DFT results

Task: estimate the r2SCAN result for KNa2AuO2 (Pnnm).
Answer: formation energy -1.21 eV per atom

Task: estimate the r2SCAN result for Sc4GaS3 (P63/mmc).
Answer: formation energy -1.72 eV per atom

Q: What does r2SCAN give for L10 CuAu (P4/mmm)?
A: The formation energy is -0.06 eV per atom.
When it is measured, the formation enthalpy is -18 kJ/mol (at 320 K, by liquid tin solution calorimetry).

Task: estimate the r2SCAN+rVV10 result for chalcopyrite cadmium tin diarsenide.
Answer: formation energy -0.18 eV per atom
In the lab, it shows a formation enthalpy of -60.7 kJ/mol.

Q: What does r2SCAN give for GaTiO3 (P-31m)?
A: The formation energy is -2.67 eV per atom.

Task: estimate the r2SCAN result for ScMg3Pt4 (Pmma).
Answer: formation energy -1.02 eV per atom

Q: What does HSE06 give for SrLaCuS3 (Pnma)?
A: The formation energy is -1.92 eV per atom.

Q: What does r2SCAN give for Cu2HgGeTe4 (I-4)?
A: The formation energy is -0.13 eV per atom.

Q: What does r2SCAN give for Sc3O4Br (Cmcm)?
A: The formation energy is -3.54 eV per atom.

Task: estimate the HSE06 result for Sr3Ga2O6 (I4/mmm).
Answer: formation energy -2.46 eV per atom

Q: What does r2SCAN give for MgIrSb (F-43m)?
A: The formation energy is -0.45 eV per atom.

Task: estimate the HSEsol result for CuAu-ordered InAlAs2 (P-4m2).
Answer: formation energy -0.46 eV per atom